r2SCAN+D3(BJ) predicts that carbon suboxide (Cmce) has a calculated band gap of 3.69 eV.
HSE06 hybrid DFT predicts that Rb2MnI6 (Fm-3m) (on the lattice of K2MnI6) has a calculated band gap of 0.00 eV.
TPSS gives SrBaZrVO6 (F-43m) a calculated band gap of 0.00 eV.
HSE06+D3 gives Hg3SiS2F6 (P-3m1) a calculated band gap of 4.49 eV.
HSE06 hybrid DFT gives BaPbHgO2Br2 (Cm) a calculated band gap of 3.89 eV.
DFT (PBEsol) gives BaCo2Ge2 (I4/mmm) a calculated band gap of 0.00 eV.
PBEsol+DMFT gives cobalt distannide (I4/mcm) (-2.25% uniaxial strain along [001]) a calculated band gap of 0.00 eV.
TM predicts that YAg5 (C2/m) has a calculated band gap of 0.00 eV.
HSE06 hybrid DFT gives MgSe2 (R-3m) a calculated band gap of 0.73 eV.
evGW0@r2SCAN gives wolframite-type nickel molybdate (P2/c) (-1% biaxial strain in the (001) plane) a calculated band gap of 3.10 eV. Experimentally, unstrained NiMoO4 (P2/c) has a band gap of 1.7 eV (polycrystal, 295 K, optical reflectance edge).
B3LYP gives silver metasilicate (P212121) (+0.75% biaxial strain in the (001) plane) a calculated band gap of 2.44 eV.
DFT (PBEsol) predicts that MnIr4CuAl2 (P4/mmm) (on the lattice of MnIr4CuGa2) has a calculated band gap of 0.00 eV.
HSE06 hybrid DFT gives HfFeNiSi2 (I-4m2) a calculated band gap of 0.00 eV.
HSE03 gives RbGeO (I4/mmm) a calculated band gap of 0.00 eV.
SCAN predicts that Ta2MnIn (P4/mmm) (on the lattice of Hf2MnIn) has a calculated band gap of 0.00 eV.
HSE06 hybrid DFT gives MnPd2Co3 (C2/m) a calculated band gap of 0.00 eV.